{"formula": "Ti3Ni4Ge2Si2", "sg": "C2/m, monoclinic", "case": "Zn_Ni, 1 out of 12", "xc": "PET-OMat-S (machine-learned potential)", "substitution energy [eV]": 1.30}
{"formula": "Bi2VSbO8", "sg": "I-4, tetragonal", "xc": "HSE06", "calculated band gap [eV]": 3.70}
{"formula": "Ti8Co2PdSb4", "sg": "C2, monoclinic", "case": "Ta_Ti, 1 out of 16", "xc": "vdW-DF3-opt2", "remark": "doubtful: it includes the strain energy of another functional's geometry", "substitution energy [eV]": 0.66}
{"formula": "HfNiAuAl", "sg": "P-3m1", "case": "(10-10) surface, 7.3 Å film", "xc": "WC", "density of states within about 0.2 eV of the Fermi level [states/eV per atom]": 0.663}
{"formula": "TiPo", "sg": "P63/mmc, hexagonal", "case": "(10-10) facet, film 6.5 angstroms in thickness", "xc": "N12", "work function [eV]": 3.57}
{"formula": "Mg4IrRhGe2", "sg": "P-6m2, hexagonal", "case": "(11-20) facet, film 4.3 angstroms in thickness", "xc": "PET-OMat-S (machine-learned potential)", "surface energy [J/m²]": 0.98}
{"formula": "YAsO4", "sg": "P6222", "experiment": "YAsO4 (I41/amd): volume = 12.40 Å³/atom (diffraction)", "xc": "MACE-MPA-0 (machine-learned potential)", "volume [Å³ per atom]": 23.6}
{"formula": "Nb2Te3", "sg": "C2/m, monoclinic", "case": "(100) facet, film 18.6 angstroms in thickness", "xc": "HSE06", "density of states within about 0.2 eV of the Fermi level [states/eV per atom]": 0.385}
{"formula": "Pb4Sn2SeTe5", "sg": "P3m1, trigonal", "case": "In_Sn (next to 3 Se and 3 Te), 1 out of 6", "xc": "HSE06", "remark": "doubtful", "net spin moment of the cell [μB]": 1}
{"formula": "BaCuSi", "sg": "P213, cubic", "case": "neutral Cu_Si, supercell size: 24 atoms", "xc": "rev-vdW-DF2", "density of states within about 0.4 eV of the Fermi level [states/eV per atom]": 0.472}
{"formula": "NaPdPS4", "sg": "Fmmm", "case": "neutral P-on-S antisite, 28-atom cell", "xc": "PBEsol", "net spin moment of the cell [μB]": 1, "largest spin moment on one atom [μB]": 0.223}
{"formula": "HfTiAl4", "sg": "F-43m", "case": "neutral Ti-on-Hf antisite, 48-atom cell, from the pure elements", "xc": "PBEsol", "formation energy [eV]": 0.38}